{"formula": "TaRhAu2", "sg": "P4/mmm, #123", "xc": "PBEsol", "bulk modulus [GPa]": 230}
{"formula": "Pd2NiSn", "sg": "P4/mmm, #123", "xc": "PBEsol", "bulk modulus [GPa]": 181}
{"formula": "AgMg2InO4", "sg": "I-42m, #121", "xc": "SevenNet-0+D3(BJ) (machine-learned potential)", "bulk modulus [GPa]": 103}
{"formula": "Sc4La", "sg": "I4/m, #87", "xc": "PET-MAD-S 1.6 (machine-learned potential)", "bulk modulus [GPa]": 41}
{"formula": "MgAs3P", "sg": "Pc, #7", "xc": "PET-MAD-S 1.6+D3(BJ) (machine-learned potential)", "bulk modulus [GPa]": 51}
{"formula": "NaLiBe2Sb2", "sg": "P-3m1, #164", "xc": "PBEsol", "bulk modulus [GPa]": 39}
{"formula": "fluorite-type HgF2", "xc": "PET-OMAD-S (machine-learned potential)", "bulk modulus [GPa]": 105, "measured": "bulk modulus = 94.4 GPa (powder, high-pressure X-ray diffraction)"}
{"formula": "HfPd6Cd", "sg": "P4/mmm, #123", "xc": "PET-OMat-S (machine-learned potential)", "bulk modulus [GPa]": 149}